| compound | space group | system | measured | functional | result |
|---|---|---|---|---|---|
| AgNiSn2 | P-3m1 | (10-10) surface, 3.6 Å film | - | PBE | surface energy 0.73 J/m2 |
| WSSe | P-3m1 | isolated sheet, N = 2 layers | - | PET-MAD-S 1.6+D3(BJ) (machine-learned potential) | cleavage energy 0.48 J/m2 |
| BiS2 (bismuth disulfide) | C2/m | - | - | PBEsol | volume 23.2 Å³/atom |
| SnCa4Sr4Ge3 | Pm | - | - | vdW-DF-C09 | formation energy -0.77 eV/atom |
| GaAs | P3m1 | neutral Ga vacancy, 36-atom cell | - | PBEsol | mean outward shift of the defect site's first shell of neighbours -0.234 Å; largest shift of a host atom 0.340 Å |
| LiGa3 | Pm-3m | - | - | PBE | density of states within about 0.2 eV of the Fermi level 0.379 states/eV per atom; mean Fermi velocity 11.67 10⁵ m/s |
| MgSiO3 (magnesium metasilicate) | Ibam | - | MgSiO3 (Pbca): volume 10.40 Å³/atom (diffraction) | r²SCAN+D3(BJ)-ATM | volume 13.9 Å³/atom |
| 4H-carborundum(10-10) surface | - | 5.3 Å film with H-terminated surfaces | - | PBEsol | ionization energy 5.08 eV |